{"compound": "BeHgCdTe3", "space_group": "Imm2", "method": "rSCAN", "calculated band-gap energy [eV]": 0.97}
{"compound": "ordered CaI0.5Cl1.5", "space_group": "No. 8", "method": "PET-MAD-S 1.6+D3(BJ) (machine-learned potential)", "volume [Å^3/atom]": 31.3}
{"compound": "MnAl", "space_group": "No. 221", "system": "-1% biaxial strain in the (111) plane", "method": "SCAN+rVV10", "magnetic moment per atom [μ_B/atom]": 1.63}
{"compound": "SbTe", "space_group": "No. 139", "method": "PBEsol+SOC", "calculated band-gap energy [eV]": 0.00}
{"compound": "ordered ZnS0.2Se0.6Te0.2", "space_group": "No. 160", "method": "DFT-r2SCAN", "calculated band-gap energy [eV]": 0.87}
{"compound": "CdInPSe", "space_group": "R3m", "method": "DFT-r2SCAN", "calculated band-gap energy [eV]": 0.94}
{"compound": "IrRhAgGa", "space_group": "F-43m", "system": "on the lattice of IrRhZnGa", "method": "DFT-PBEsol", "density of states N(E) averaged over approximately EF ± 0.2 eV [states/eV per atom]": 0.928, "average Fermi velocity [10⁵ m/s]": 3.770}
{"compound": "In2S2Se", "space_group": "No. 71", "method": "DFT-HSE06", "min. optical phonon freq. at Γ (imag. as negative) [1/cm]": -43.33}
{"compound": "La2PdZn2", "space_group": "No. 12", "method": "DFT-PBEsol", "volume [Å^3/atom]": 21.9}
{"compound": "c-Zr3N4", "system": "+1% biaxial strain in the (110) plane, other dimensions held", "method": "DFT-r2SCAN", "min. optical phonon freq. at Γ (imag. as negative) [1/cm]": 117.8}
{"compound": "ordered CsTaTe0.5S0.5Se2", "space_group": "No. 1", "system": "on the lattice of Cs2V2TeSSe4", "method": "DFT-PBEsol", "density of states N(E) averaged over approximately EF ± 0.2 eV [states/eV per atom]": 0.214}
{"compound": "KCaBiI6", "space_group": "P312", "system": "-0.8% biaxial strain in the (0001) plane", "method": "MACE-MPA-0 (machine-learned potential)", "volume [Å^3/atom]": 48.9}
{"compound": "Fe2CoGe", "space_group": "P4/mmm", "system": "+1% biaxial strain in the (100) plane, other dimensions held", "method": "DFT-HSE06", "magnetic moment per atom [μ_B/atom]": 2.01, "lab value": "unstrained Fe2CoGe (F-43m): saturation moment per atom = 1.35 μB (polycrystal, 5 K, SQUID magnetometry at 5 T)"}
{"compound": "ordered In0.4Ga0.4Al0.2P", "space_group": "No. 44", "method": "DFT-PBEsol", "remark": "without LO-TO splitting", "top zone-centre optical mode [1/cm]": 425}
{"compound": "ordered AlP0.5As0.25Sb0.25", "space_group": "No. 25", "method": "DFT-r2SCAN", "min. optical phonon freq. at Γ (imag. as negative) [1/cm]": 76.55, "isotropic average of the lattice thermal conductivity tensor at room temperature [W/m-K]": 39.44, "average κL at room temperature (isotopically pure) [W/m-K]": 40.09}
{"compound": "AgSc3As2Se2", "space_group": "No. 115", "system": "on the lattice of AgAl3As2Se2", "method": "DFT-PBEsol", "min. optical phonon freq. at Γ (imag. as negative) [1/cm]": -61.19}
{"compound": "cubic BAs", "space_group": "F-43m", "system": "+1.6% uniaxial strain along [110], other dimensions held", "method": "DD-RSH-CAM", "calculated lowest direct bandgap [eV]": 3.934, "lab value": "unstrained BAs (zinc blende, F-43m): smallest direct gap = 4.12 eV (300 K, spectroscopic ellipsometry)"}
{"compound": "ordered Cd2Si0.5Ge0.5O4", "space_group": "No. 216", "system": "on the lattice of Zn4SiGeO8", "method": "HLE16", "calculated band-gap energy [eV]": 3.36}
{"compound": "BaGaBO3F2", "space_group": "No. 176", "method": "PET-MAD-S 1.6+D3(BJ) (machine-learned potential)", "isotropic average of the lattice thermal conductivity tensor at room temperature [W/m-K]": 2.901, "κL (⊥ c, 300 K) [W/m-K]": 2.892, "phonon thermal conductivity along the c-axis at room temperature [W/m-K]": 2.920, "average κL at room temperature (isotopically pure) [W/m-K]": 2.932}
{"compound": "CuCNTe", "space_group": "No. 160", "method": "TASK", "average electron effective mass [m_e]": 0.60}
{"compound": "ordered Sr0.5Ca0.5Cl", "space_group": "No. 166", "method": "DFT (LDA)", "θD from elastic constants [K]": 156.9}
{"compound": "Al5AsSb4", "space_group": "R3m", "system": "+2.25% shear strain between [0001] and [11-20]", "method": "DFT-r2SCAN", "strain energy Es [meV per atom]": 1.345, "shearing stress (τ) [GPa]": 0.681}
{"compound": "tetragonal BaTiO3", "method": "DFT-r2SCAN", "volume [Å^3/atom]": 13.0, "lab value": "volume = 12.85 Å³/atom (diffraction)"}
{"compound": "RuIr5", "space_group": "No. 65", "system": "+3% biaxial strain in the (001) plane", "method": "DFT-PBEsol", "remark": "without LO-TO splitting", "top zone-centre optical mode [1/cm]": 197}
{"compound": "wurtzite AlSb", "system": "-2.25% biaxial strain in the (0001) plane", "method": "DFT-r2SCAN", "remark": "without LO-TO splitting", "top zone-centre optical mode [1/cm]": 333, "lab value": "unstrained AlSb (F-43m): highest zone-centre phonon = 319 cm⁻¹ (infrared reststrahlen reflectivity)"}
{"compound": "Zr3GeO8", "space_group": "P-43m", "method": "DFT (LDA)", "ΔHf [eV/atom]": -3.43}
{"compound": "RaPbSe2", "space_group": "R-3m", "method": "DFT-HSE06", "remark": "without LO-TO splitting", "top zone-centre optical mode [1/cm]": 140}
{"compound": "SmRh3B", "space_group": "No. 221", "method": "DFT-PBEsol", "magnetic moment per atom [μ_B/atom]": 0.95}
{"compound": "coesite (SiO2)", "method": "DFT-PBEsol", "min. optical phonon freq. at Γ (imag. as negative) [1/cm]": 75.86, "average electronic part of the relative permittivity": 2.682, "direction-averaged n(0)": 1.637, "lab value": "refractive index = 1.59 (coesite, mean of principal indices); SiO2 (amorphous): electronic permittivity = 2.1"}
{"compound": "Ti3Ge", "space_group": "No. 221", "method": "DFT-r2SCAN", "density of states N(E) averaged over approximately EF ± 0.2 eV [states/eV per atom]": 1.030, "Drude plasma energy ħω_p averaged over directions [eV]": 3.477, "ρ × λ (directional average) [10⁻¹⁶ Ω m²]": 13.52}
{"compound": "hexagonal La2O3", "space_group": "P-3m1", "system": "+2.4% biaxial strain in the (10-10) plane, other dimensions held", "method": "LDA (VWN)", "calculated band-gap energy [eV]": 3.67, "lab value": "unstrained La2O3 (hexagonal, P-3m1): band gap = 5.8 eV"}
{"compound": "Nb3Se2Te4", "space_group": "P3m1", "system": "at 2 GPa", "method": "rVV10", "calculated band-gap energy [eV]": 0.00}